Ag (space group Fm-3m)
functional: EAM (force field)
shear modulus (VRH average): 29.86 GPa
Young's modulus E in the Hill approximation: 81.77 GPa
C11: 124.8 GPa
C12: 93.82 GPa
C44: 46.27 GPa
VRH Poisson's ratio: 0.369
experimental value: shear modulus = 30 GPa (polycrystal, annealed, commercial purity), Young's modulus = 76 GPa (fcc), C11 = 124 GPa (A1, single crystal, 298 K, adiabatic), C12 = 93 GPa (single crystal, 300 K), C44 = 46 GPa (cubic, single crystal, 298 K), Poisson's ratio = 0.367 (fcc)

ZrSSe (space group #8)
functional: rVV10
shear modulus (VRH average): 22.82 GPa
Young's modulus E in the Hill approximation: 56.63 GPa

AgGaSSe (space group #5), C2 order
functional: PET-OMAD-S (machine-learned potential)
shear modulus (VRH average): 18.05 GPa
Young's modulus E in the Hill approximation: 49.29 GPa
highest Γ-point phonon frequency of the simulation cell: 335.8 cm-1
ΔE vs. I212121 order: 2.895 meV per atom
VRH Poisson's ratio: 0.365
longitudinal acoustic velocity (polycrystalline average): 4.006 km/s

Pb3P2O8 (space group C2)
functional: PET-OMat-S (machine-learned potential)
shear modulus (VRH average): 16.21 GPa
Young's modulus E in the Hill approximation: 38.30 GPa
VRH Poisson's ratio: 0.181
longitudinal acoustic velocity (polycrystalline average): 2.482 km/s
transverse elastic wave velocity in the polycrystal: 1.549 km/s
elastic-constant Debye temperature T_D: 204.5 K

In₅GaAs₅Sb (space group #156)
functional: GGA-PBEsol
shear modulus (VRH average): 25.42 GPa
Young's modulus E in the Hill approximation: 65.88 GPa
C11: 88.99 GPa
C12: 39.08 GPa
C13: 29.55 GPa
C33: 110.2 GPa

Cd₂PCl (space group #156)
functional: PET-OMat-S (machine-learned potential)
shear modulus (VRH average): 10.06 GPa
Young's modulus E in the Hill approximation: 26.57 GPa
C11: 63.59 GPa
C12: 36.19 GPa
C13: 9.00 GPa
C33: 24.72 GPa

YGaN₂ (space group #123)
functional: SevenNet-0 (machine-learned potential)
shear modulus (VRH average): 97.75 GPa
Young's modulus E in the Hill approximation: 251.6 GPa
C11: 313.8 GPa
C12: 119.1 GPa
C13: 136.0 GPa
C33: 369.7 GPa

AgCdN (space group #187)
functional: SevenNet-l3i5 (machine-learned potential)
shear modulus (VRH average): 19.35 GPa
Young's modulus E in the Hill approximation: 53.46 GPa
C11: 94.06 GPa
C12: 63.73 GPa
C13: 46.21 GPa
C33: 198.4 GPa

wurtzite InSb
functional: GGA-PBE
shear modulus (VRH average): 18.69 GPa
Young's modulus E in the Hill approximation: 47.93 GPa
energy difference ΔE with respect to the zincblende phase: 10.44 meV per atom
experimental value: InSb (F-43m): shear modulus = 23 GPa (isotropic average); InSb (zincblende, F-43m): Young's modulus = 61.9 GPa (isotropic polycrystal average)

Ga5P4As (space group R3m)
functional: PET-OMat-S (machine-learned potential)
shear modulus (VRH average): 47.14 GPa
Young's modulus E in the Hill approximation: 116.1 GPa
C11: 142.3 GPa
C12: 41.41 GPa
C13: 32.12 GPa
C33: 152.9 GPa

Ag₂HgSnSe₄ (space group #121)
functional: MACE-MPA-0 (machine-learned potential)
shear modulus (VRH average): 10.80 GPa
Young's modulus E in the Hill approximation: 29.74 GPa
C11: 47.81 GPa
C12: 37.29 GPa
C13: 36.19 GPa
C33: 48.10 GPa

FeCo₂Ni (space group #25)
functional: PET-OMat-S (machine-learned potential)
shear modulus (VRH average): 81.07 GPa
Young's modulus E in the Hill approximation: 210.7 GPa
VRH Poisson's ratio: 0.299
longitudinal acoustic velocity (polycrystalline average): 5.691 km/s
transverse elastic wave velocity in the polycrystal: 3.045 km/s
elastic-constant Debye temperature T_D: 454.8 K

In₂AlP₂As (space group #156)
functional: GFN1-xTB (tight binding)
shear modulus (VRH average): 22.68 GPa
Young's modulus E in the Hill approximation: 60.74 GPa
C11: 95.61 GPa
C12: 48.94 GPa
C13: 42.47 GPa
C33: 107.7 GPa

ordered MnTe₀.₇₅Se₀.₂₅ (space group #166)
functional: MACE-MPA-0 (machine-learned potential)
shear modulus (VRH average): 26.09 GPa
Young's modulus E in the Hill approximation: 65.57 GPa
VRH Poisson's ratio: 0.256
longitudinal acoustic velocity (polycrystalline average): 3.613 km/s
transverse elastic wave velocity in the polycrystal: 2.068 km/s
elastic-constant Debye temperature T_D: 239.9 K

EuPd₂PAs (space group #99)
functional: SevenNet-l3i5 (machine-learned potential)
shear modulus (VRH average): 32.03 GPa
Young's modulus E in the Hill approximation: 87.19 GPa
C11: 159.4 GPa
C12: 74.98 GPa
C13: 81.57 GPa
C33: 147.1 GPa

Sr₅Ge₃H (space group #140)
functional: PET-OMAD-S (machine-learned potential)
shear modulus (VRH average): 20.73 GPa
Young's modulus E in the Hill approximation: 51.28 GPa
C11: 61.13 GPa
C12: 17.81 GPa
C13: 22.19 GPa
C33: 46.77 GPa

Fe3RuPtNi (space group P3m1)
functional: MACE-MPA-0 (machine-learned potential)
remark: not the ground state
shear modulus (VRH average): 52.66 GPa
Young's modulus E in the Hill approximation: 144.8 GPa
C11: 310.0 GPa
C12: 141.4 GPa
C13: 123.8 GPa
C33: 344.6 GPa

InGaS2 (space group R3m), on the lattice of InGaSe2
functional: PBE+D3(BJ)
shear modulus (VRH average): 11.44 GPa
Young's modulus E in the Hill approximation: 25.84 GPa
C11: 60.77 GPa
C12: 10.72 GPa
C13: 1.06 GPa

ordered Sc₀.₅Ga₀.₅N (space group #166), on the lattice of ScAlN2
functional: SevenNet-0 (machine-learned potential)
shear modulus (VRH average): 116.2 GPa
Young's modulus E in the Hill approximation: 301.1 GPa
C11: 406.5 GPa
C12: 179.5 GPa
C13: 150.6 GPa
C33: 440.3 GPa

diamond cubic Si (space group Fd-3m)
functional: Tersoff (force field)
shear modulus (VRH average): 57.13 GPa
Young's modulus E in the Hill approximation: 143.8 GPa
C11: 169.3 GPa
C12: 64.15 GPa
C44: 60.39 GPa
VRH Poisson's ratio: 0.258
experimental value: shear modulus = 66.2 GPa, Young's modulus = 160 GPa (298 K), C11 = 166 GPa (single crystal, 300 K), C12 = 63.93 GPa (diamond, 298 K, p-type, 410 ohm cm, ultrasound), C44 = 80 GPa (cubic), Poisson's ratio = 0.279

luzonite-type In3GaAs4 (space group P-43m)
functional: GGA-PBEsol
shear modulus (VRH average): 28.32 GPa
Young's modulus E in the Hill approximation: 73.13 GPa
C11: 83.61 GPa
C12: 45.66 GPa
C44: 37.05 GPa
VRH Poisson's ratio: 0.291

IrCo3Si4 (space group Pm)
functional: PET-OMat-S (machine-learned potential)
shear modulus (VRH average): 93.89 GPa
Young's modulus E in the Hill approximation: 242.0 GPa
VRH Poisson's ratio: 0.289
longitudinal acoustic velocity (polycrystalline average): 6.267 km/s
transverse elastic wave velocity in the polycrystal: 3.415 km/s
elastic-constant Debye temperature T_D: 489.8 K

Mg3Ag13 (space group P4mm)
functional: EAM (force field)
shear modulus (VRH average): 22.42 GPa
Young's modulus E in the Hill approximation: 62.02 GPa
C11: 101.6 GPa
C12: 82.53 GPa
C13: 81.18 GPa
C33: 103.0 GPa

Ru₂NiSi₆ (space group #71)
functional: SevenNet-l3i5 (machine-learned potential)
shear modulus (VRH average): 37.38 GPa
Young's modulus E in the Hill approximation: 104.5 GPa

Nb₄CAs₃ (space group #156)
functional: PET-MAD-S 1.6 (machine-learned potential)
shear modulus (VRH average): 103.8 GPa
Young's modulus E in the Hill approximation: 260.5 GPa
C11: 271.6 GPa
C12: 84.09 GPa
C13: 148.4 GPa
C33: 314.8 GPa

ordered Sn₀.₁₂₅Si₀.₈₇₅ (space group #215), on the lattice of Si7Ge
functional: r²SCAN
shear modulus (VRH average): 61.47 GPa
Young's modulus E in the Hill approximation: 155.9 GPa
C11: 173.5 GPa
C12: 81.60 GPa
C44: 74.67 GPa

FeCoNi (space group #44)
functional: EAM (force field)
shear modulus (VRH average): 53.83 GPa
Young's modulus E in the Hill approximation: 144.8 GPa
experimental value: FeCoNi (alloy, Fm-3m): Young's modulus = 174 GPa (isotropic average from single-crystal sound velocities); FeCoNi (fcc, Fm-3m): shear modulus = 62.1 GPa

ordered Sn₀.₅Ge₀.₂₅Si₀.₂₅O₂ (space group #35)
functional: MACE-MPA-0 (machine-learned potential)
shear modulus (VRH average): 115.8 GPa
Young's modulus E in the Hill approximation: 291.1 GPa

TiVSi₂ (space group #25)
functional: MACE-MPA-0 (machine-learned potential)
shear modulus (VRH average): 56.70 GPa
Young's modulus E in the Hill approximation: 151.4 GPa
VRH Poisson's ratio: 0.335
longitudinal acoustic velocity (polycrystalline average): 6.971 km/s
transverse elastic wave velocity in the polycrystal: 3.472 km/s
elastic-constant Debye temperature T_D: 485.0 K

LuScTa₂O₈ (space group #3)
functional: GGA-PBEsol
shear modulus (VRH average): 65.34 GPa
Young's modulus E in the Hill approximation: 172.9 GPa
VRH Poisson's ratio: 0.323
longitudinal acoustic velocity (polycrystalline average): 5.502 km/s
transverse elastic wave velocity in the polycrystal: 2.813 km/s

ordered Mg₀.₂₅Cd₀.₁₂₅Zn₀.₆₂₅Te (space group #160)
functional: PET-OMat-S (machine-learned potential)
shear modulus (VRH average): 16.96 GPa
Young's modulus E in the Hill approximation: 44.43 GPa
C11: 63.70 GPa
C12: 29.31 GPa
C13: 22.56 GPa
C33: 74.89 GPa

Hf2Ti2AlN5 (space group Imm2)
functional: MACE-MPA-0 (machine-learned potential)
shear modulus (VRH average): 138.2 GPa
Young's modulus E in the Hill approximation: 351.9 GPa
VRH Poisson's ratio: 0.273
longitudinal acoustic velocity (polycrystalline average): 7.102 km/s
transverse elastic wave velocity in the polycrystal: 3.966 km/s
elastic-constant Debye temperature T_D: 602.4 K